Simulation summary

With PBEsol, we obtain for the (100) face of GeSiB5 (C2, No. 5) a γ_surf of 2.22 J m⁻².

Calculations on the (010) face of LaRuSnH (Pnma, No. 62) with r²SCAN yield a r2SCAN molecular adsorption energy of N2 of -0.76 eV.

When CdSiO3 (P21/c) is measured, the volume is 12.62 Å³/atom (293 K, diffraction). Calculations on cadmium metasilicate (CdSiO3) (P-1, No. 2) with r²SCAN yield a cell volume per atom of 12.7 A^3/atom.

Calculations on Y4Si3 (I-43d) with r²SCAN yield a cell volume per atom of 24.3 A^3/atom.

Calculations on ZrPd2 (I4/mmm, No. 139) with r²SCAN yield a modulus of elasticity in shear of 31 GPa and a Young modulus of 87 GPa.

With r2SCAN+rVV10, we obtain for Cs2AgTaTe4 (Fddd, No. 70) a cell volume per atom of 40.3 A^3/atom.

Calculations on Na3Ba4SiO (I4/mcm, No. 140) with r2SCAN+rVV10 yield a K0 of 13 GPa.

With the study of a defect (r2SCAN+rVV10, against HSE06's band edges, with one trapped carrier's self-interaction removed), we obtain for the N_O defect in Ge2O3 (R-3, No. 148) a ΔEf of the defect at midgap under optimal growth conditions for its formation of 1.11 eV.

As measured, GaSe (R3m) has a band gap of 2.0 eV and a band gap of 2.01 eV (295 K, photoluminescence peak). Calculations on gamma-gallium selenide with HSE06 yield a calculated smallest direct gap of 1.83 eV and a calculated electronic band gap Eg with SOC included of 1.80 eV.

Calculations on Cs2CuNbTe4 (Fddd) with r2SCANh yield a calculated smallest direct gap of 1.90 eV, a calculated electronic band gap Eg with SOC included of 1.48 eV, a D_calc of 4.76 g/cc and an energy relative to the most stable decomposition products of 3 meV atom⁻¹.

Calculations on Pd2ThS4 (I41/a, No. 88) with r2SCAN+rVV10 yield a heat of formation of -1.25 eV atom⁻¹.

With r²SCAN, we obtain for the (100) surface of Nd5NiBi2 (Pbam) a γ_surf of 0.76 J m⁻².

Calculations on Cs16Li16Co7O29(BO3) (P1, No. 1) with r2SCAN+U (remark: the magnetic order is undecided) yield a maximum atomic magnetic moment μ_max of 2.95 μB, a magnetization of 0.06 T and an energy gain of the FM state over the most stable alternative spin configuration of -5.3 meV per magnetic atom.

Calculations on the (010) face of KSrRh3PtBi4 (P-1, No. 2) with RPBE (remark: on (010), nearest to Rh) yield a RPBE activation energy for H2 dissociation from the gas phase of 0.24 eV.

With r²SCAN, we obtain for Hf7B10N2 (R-3m, No. 166) a K0 of 261 GPa.

Calculations on Ag4HgGe2S7 (Cc, No. 9) with HSE06 yield a calculated smallest direct gap of 1.68 eV and a calculated electronic band gap Eg with SOC included of 1.62 eV.

Calculations on EuSiN2 (P21/c, No. 14) with r²SCAN yield a D_calc of 6.41 g/cc, an energy relative to the most stable decomposition products of 7 meV atom⁻¹ and an E_coh of 5.49 eV atom⁻¹.

Calculations on Hg2Cd5Zn2Te3Se6 (P1, No. 1) with r2SCAN+rVV10 yield a K0 of 52 GPa.

With r²SCAN, we obtain for ScHfZr3C4Sb (P63mc, No. 186) a cell volume per atom of 14.9 A^3/atom.

With r²SCAN, we obtain for the (10-11) face of Pa2AlC (P63/mmc, No. 194) a work function Φ of 2.98 eV.

With r2SCAN+U, we obtain for CuVO4 (Pbcn, No. 60) a calculated bandgap energy of 0.41 eV.

With r²SCAN, we obtain for SrMgHf2O6 (P42/nmc, No. 137) a cell volume per atom of 12.4 A^3/atom.

Calculations on KTi12Sn2Bi4Sb8 (P6/mmm) with r2SCAN+rVV10 yield a Wulff-averaged surface energy of 0.51 J m⁻², a surface area fraction of the dominant form on the equilibrium crystal shape of 69 %, an equilibrium morphology flatness of 4.38, an elongation ratio of the Wulff shape of 1, an equilibrium crystal shape (ECS) sphericity Ψ of 0.66 and a formation energy at a particle size of 5 nm of -0.306 eV atom⁻¹.

Calculations on the (510) surface of InAl4N5 (Cmc21) with r²SCAN yield a γ_surf of 2.16 J m⁻².

Calculations on the (111) surface of InBrCl2 (Fddd) (against: GaN) with HSE06, as a correction to r2SCAN+rVV10 yield an ionisation energy calculated with HSE06 of 8.72 eV and a HSE06 electron affinity of 4.57 eV.

Calculations on CsSrDySe3 (P21/c) with r²SCAN yield a cell volume per atom of 32.4 A^3/atom.

With the study of adsorption in HSE06 (starting from r2SCAN's structures), we obtain for the (110) face of ZnNiMnO4 (P4122, No. 91) (slab: large) an adsorption energy E_ads of OH calculated with the HSE06 hybrid functional of 0.98 eV.

Calculations on CsRbAg2PdTe3 (P21/m, No. 11) with r2SCAN+rVV10 yield a calculated bandgap energy of 0.00 eV.

With r²SCAN, we obtain for Ca3Pt2 (C2/m, No. 12) a total magnetic moment per atom of 0.00 μ_B/atom.

Calculations on Y2ScTiGe2 (Cmcm) with r²SCAN yield a heat of formation of -0.82 eV atom⁻¹.

Calculations on Pr6Y17Mg4Pt7 (P63mc, No. 186) with PBEsol yield a modulus of elasticity in shear of 21 GPa and a Young modulus of 56 GPa.

With r²SCAN, we obtain for Ca2PdC6 (R-3m, No. 166) an elongation ratio of the Wulff shape of 1, an equilibrium morphology flatness of 4.54, a surface area fraction of the dominant form on the equilibrium crystal shape of 58 %, a Wulff-averaged surface energy of 0.73 J m⁻², a formation energy at a particle size of 5 nm of -0.081 eV atom⁻¹ and an equilibrium crystal shape (ECS) sphericity Ψ of 0.66.